Simulation summary

chalcopyrite AlCuSe₂; vdW-DF2; calculated maximum gap around the Fermi energy 1.015 eV; calculated HOMO-LUMO gap 1.015 eV; vs measured: band gap 2.6 eV
PtNaRbF₆ (P312, No. 149), neutral Fᵢ defect, 27-atom cell; DFT-r2SCAN; calculated maximum gap around the Fermi energy 3.114 eV; calculated HOMO-LUMO gap 0.000 eV
PtSnTi₂S₈ (P3m1, No. 156), neutral Va_{Ti} defect (site 2 of 2), 36-atom cell; r2SCAN+rVV10; calculated maximum gap around the Fermi energy 0.436 eV; calculated HOMO-LUMO gap 0.436 eV
HfGe₃O₈ (C2/m, No. 12), Si_{Ge} defect (site 2 of 2), 1 in 9; DFT-HSE06; calculated maximum gap around the Fermi energy 4.062 eV; calculated HOMO-LUMO gap 4.062 eV
Ti₂LaKO₆ (Imm2, No. 44), Ca_{La} defect, 1 in 4; DFT-HSE06 (remark: doubtful: the k-mesh, or the interpolation on it, may be too coarse); calculated maximum gap around the Fermi energy 3.395 eV
Ta₂MgO₆ (P4₂/mnm, No. 136); HISS; calculated maximum gap around the Fermi energy 5.287 eV; calculated HOMO-LUMO gap 5.287 eV; vs measured: optical gap 4.28 eV (at an unstated temperature, from the absorption edge in transmission, on a single crystal)
AlGa₅P₅Sb (Pmm2, No. 25), neutral Va_{Ga} defect (site 2 of 5), 24-atom cell; DFT-HSE06 (remark: doubtful); calculated maximum gap around the Fermi energy 0.564 eV; total spin magnetic moment of the cell 0.250 Bohr magnetons; highest spin magnetic moment among all atomic sites 0.202 Bohr magnetons
Sn₂HfBa₃O₉ (P3̄m1, No. 164), Na_{Ba} defect (site 2 of 2), 1 in 9; MS1; calculated maximum gap around the Fermi energy 3.132 eV; calculated HOMO-LUMO gap 0.000 eV
CrNaCs₂F₆ (Fm3̄m, No. 225); revPBE0; calculated maximum gap around the Fermi energy 6.609 eV; calculated HOMO-LUMO gap 6.609 eV; highest spin magnetic moment among all atomic sites 2.602 Bohr magnetons
ordered Pb₂SnS₀.₅Te₂.₅ (P3m1, No. 156), Bi_{Te} defect (site 3 of 5), 1 in 20; DFT-HSE06; calculated maximum gap around the Fermi energy 0.598 eV; calculated HOMO-LUMO gap 0.000 eV
Cu₂MgSiS₃Se (Cm, No. 8), Cl_{S} defect (site 1 of 2), 1 in 15; DFT-r2SCAN; calculated maximum gap around the Fermi energy 0.960 eV; calculated HOMO-LUMO gap 0.960 eV
GaNa₃F₆ (R3̄, No. 148), neutral Fᵢ defect, 30-atom cell; DFT-HSE06; calculated maximum gap around the Fermi energy 4.869 eV; calculated HOMO-LUMO gap 3.438 eV; total spin magnetic moment of the cell 1 Bohr magnetons; highest spin magnetic moment among all atomic sites 0.660 Bohr magnetons